Crystal & Symmetry & Case & Method & Result & expt. \\
\hline
gallium(III) arsenide (GaAs) & - & - & revTPSS & calculated band gap 0.63 eV & band gap 1.35 eV (cubic) \\
Mn$_2$PtNi$_5$ & P4/mmm & - & SevenNet-l3i5 (machine-learned potential) & lowest optical phonon at the zone centre (negative if imaginary) 105.1 cm⁻¹ & - \\
B5P3Sb2 & R3m & - & PET-OMAD-S (machine-learned potential) & elastic constant C44 82.99 GPa; Poisson's ratio (Hill average) 0.213; Vickers hardness (empirical estimate) 14.40 GPa; longitudinal speed of sound in a polycrystal 7.503 km/s; transverse speed of sound in a polycrystal 4.530 km/s; elastic Debye temperature 619.3 K & - \\
CrAsSe4 & - & sheet, +1.5% biaxial strain in its plane & DFT (PBEsol) & work function 5.57 eV & - \\
ordered AlTe$_{0.5}$Se$_{0.5}$ & R3m & - & revPBE+D3(BJ) & volume 26.7 Å³ per atom & - \\
ScGaAlN3 & P3m1 & - & DFT (PBEsol) & volume 12.0 Å³ per atom & - \\
BaCaVO$_4$ & I4mm & +1.5% biaxial strain parallel to (100) & DFT (PBEsol) & lattice constant c 12.89 Å; density 5.156 g/cm³; mean distance to the nearest neighbour 2.097 Å; shortest distance from Ca to its first shell of neighbours 2.489 Å; longest distance from Ca to its first shell of neighbours 2.757 Å; strain normal to the (100) plane -0.880 % & - \\
Sb2S3 & Pnma & +1.5% uniaxial strain along [010] & DFT (LDA) & calculated band gap 1.05 eV & unstrained Sb2S3 (orthorhombic stibnite, Pnma): band gap 1.7 eV (single crystal, optical absorption) \\